YSeS (No. 47) (SL with (m, n) = (1, 1)) was studied in WC, where its onset of strong absorption (10 per μm) equals 2.718 eV, its reflectance at 589 nm equals 28.18 %, its refractive index at 589 nm equals 3.244, its extinction coefficient at 589 nm equals 0.235, its refractive index at 193 nm equals 1.824 and its extinction coefficient at 193 nm equals 2.124.

Within r2SCAN meta-GGA, Co2Cu3Pd3 (No. 47) (SL with (m, n) = (1, 1)) is found to have a net moment of 0.6 μB per atom.

Ti3Sn (Pm-3m) was studied in r2SCAN meta-GGA, where its energy of formation equals -0.3 eV per atom.

Within RPA@r²SCAN, MoTaO4 (P2/m) is found to have an energy of formation of -2.1 eV per atom.

Within r2SCAN meta-GGA, Ag2CuNiIn4 (No. 187) (SL with (m, n) = (2, 2)) is found to have a density of states within about 0.4 eV of the Fermi level of 0.404 states/eV per atom.

Within r²SCAN+rVV10, LaNiSnN (No. 129) is found to have a volume of 18 Å³ per atom.

Zr4Ag (No. 139) was studied in MVS, where its density of states within about 0.4 eV of the Fermi level equals 0.930 states/eV per atom.

BaLiAgGa (No. 11) (SL with (m, n) = (2, 2)) was studied in DFT (PBEsol), where its energy of formation equals -0.3 eV per atom.

MgHgS2 (No. 122) was studied in PBEsol+D3, where its mean electron mass equals 0.17 electron masses.

Zn2GaMg (C2/m) was studied in DFT (PBEsol), where its transverse speed of sound in a polycrystal equals 1.680 km/s and its elastic Debye temperature equals 222.2 K.

LiNbO3-type MgTiO3 (R3c) was studied in r2SCAN meta-GGA, where its volume equals 10 Å³ per atom. Measurements on MgTiO3 (R-3) find a volume of 10.26 Å³/atom (diffraction).

Cr4AlGa (P4/mmm) (1 + 1 superlattice) was studied in DFT (PBEsol) (remark: doubtful: the cells may be in different spin or electronic states, so their differences needn't come from the stated change), where its Young's modulus (Hill average) equals 282.0 GPa.